NiSc2Zn [Fm-3m, no. 225] by PBEsol (remark: without LO-TO splitting) => highest Γ-point phonon frequency 246 cm⁻¹
TiPt2S2Se4 [P3m1], -0.5% biaxial strain in the (0001) plane by r2SCAN+D3(BJ) (remark: without LO-TO splitting) => highest Γ-point phonon frequency 337 cm⁻¹
SbTeY2 [P4/mmm, no. 123], on the lattice of In2SbTe by PET-OMAD-S (machine-learned potential) (remark: without LO-TO splitting) => highest Γ-point phonon frequency 184 cm⁻¹
In2PbGeTe2 [Cm] by r2SCAN+rVV10 (remark: without LO-TO splitting) => highest Γ-point phonon frequency 228 cm⁻¹
hexagonal cadmium(II) selenide, -2% biaxial strain in the (10-10) plane by PET-OMat-S (machine-learned potential) (remark: without LO-TO splitting) => highest Γ-point phonon frequency 182 cm⁻¹
NiSi4Ti [R-3m, no. 166], +1.5% uniaxial strain along [11-20], other dimensions held by r²SCAN (remark: without LO-TO splitting) => highest Γ-point phonon frequency 418 cm⁻¹
ThSi2-type yttrium disilicide, +3% uniaxial strain along [100], other dimensions held by PET-OMat-S (machine-learned potential) (remark: without LO-TO splitting) => highest Γ-point phonon frequency 372 cm⁻¹
MgSc2Te4 [R-3m, no. 166] by PET-MAD-S 1.6+D3(BJ) (machine-learned potential) (remark: without LO-TO splitting) => highest Γ-point phonon frequency 266 cm⁻¹
TiSi2-type titanium digermanide by PET-OMAD-S (machine-learned potential) (remark: without LO-TO splitting) => highest Γ-point phonon frequency 310 cm⁻¹
Mg5S4Te [I-4m2], -1% biaxial strain in the (001) plane by r2SCAN+D3(BJ)-ATM (remark: without LO-TO splitting) => highest Γ-point phonon frequency 402 cm⁻¹
Be3MgSeTe3 [R3m], -2.4% uniaxial strain along [0001] by r²SCAN (remark: without LO-TO splitting) => highest Γ-point phonon frequency 549 cm⁻¹
RhTi2 [I4/mmm, no. 139], -3.6% biaxial strain in the (001) plane, other dimensions held by PBEsol (remark: without LO-TO splitting) => highest Γ-point phonon frequency 373 cm⁻¹
niobium monoarsenide [I4_1md, no. 109] by rev-vdW-DF2 (remark: without LO-TO splitting) => highest Γ-point phonon frequency 261 cm⁻¹ [experiment: highest zone-centre phonon 268.2 cm⁻¹ (non-centrosymmetric body-centred tetragonal (NbAs type), single crystal, 300 K, polarized micro-Raman)]
CaRhF6 [R-3] by r²SCAN (remark: without LO-TO splitting) => highest Γ-point phonon frequency 612 cm⁻¹
Cu2LaLuO2S2 [P4mm, no. 99] by r2SCAN+D3(BJ)-ATM (remark: without LO-TO splitting) => highest Γ-point phonon frequency 521 cm⁻¹
AuBiCaSr [F-43m, no. 216] by N12 (remark: without LO-TO splitting) => highest Γ-point phonon frequency 149 cm⁻¹
CoPt2Sn [P4/mmm, no. 123] by r²SCAN (remark: not the ground state; without LO-TO splitting) => highest Γ-point phonon frequency 194 cm⁻¹
Cu2GeMgTe4 [I-42m, no. 121], at 2 GPa by PET-OMat-S (machine-learned potential) (remark: without LO-TO splitting) => highest Γ-point phonon frequency 268 cm⁻¹
Ga2Mg2O5 [R3m, no. 160] by PBEsol (remark: without LO-TO splitting) => highest Γ-point phonon frequency 673 cm⁻¹
HgMg2Sn [Fm-3m, no. 225] by PET-MAD-S 1.6 (machine-learned potential) (remark: without LO-TO splitting) => highest Γ-point phonon frequency 174 cm⁻¹
HfO8SiSn2 [C2/m, no. 12] by r²SCAN (remark: without LO-TO splitting) => highest Γ-point phonon frequency 814 cm⁻¹
AgF4La [P4/mmm, no. 123] by PET-OMAD-S (machine-learned potential) (remark: without LO-TO splitting) => highest Γ-point phonon frequency 397 cm⁻¹
BiHf2NaO6 [R3, no. 146] by PBEsol (remark: without LO-TO splitting) => highest Γ-point phonon frequency 782 cm⁻¹
calcium monotelluride [P6_3/mmc, no. 194], at 1.5 GPa, started as NiAs type by PBEsol (remark: without LO-TO splitting) => highest Γ-point phonon frequency 260 cm⁻¹
Cl6SnZr [R-3, no. 148], +1.6% uniaxial strain along [0001], other dimensions held by SOGGA (remark: without LO-TO splitting) => highest Γ-point phonon frequency 321 cm⁻¹
Al2Cr7 [P-3m1, no. 164] by PBEsol (remark: without LO-TO splitting) => highest Γ-point phonon frequency 405 cm⁻¹
AsBiLu2 [R-3m, no. 166], -1.2% biaxial strain in the (0001) plane by HSE06 (remark: without LO-TO splitting) => highest Γ-point phonon frequency 171 cm⁻¹
BeHgMgTe3 [Imm2] by HSE06 (remark: without LO-TO splitting) => highest Γ-point phonon frequency 439 cm⁻¹
Ga2MgN4Si [I-42m, no. 121] by PBEsol (remark: without LO-TO splitting) => highest Γ-point phonon frequency 791 cm⁻¹
I3RbV [P6_3/mmc, no. 194] by PBEsol (remark: not the ground state; without LO-TO splitting) => highest Γ-point phonon frequency 245 cm⁻¹
Au2RhSc3 [P4/mmm, no. 123] by SevenNet-0 (machine-learned potential) (remark: without LO-TO splitting) => highest Γ-point phonon frequency 185 cm⁻¹
LaNaO4Zr [P4/nmm, no. 129] by PBEsol (remark: without LO-TO splitting) => highest Γ-point phonon frequency 771 cm⁻¹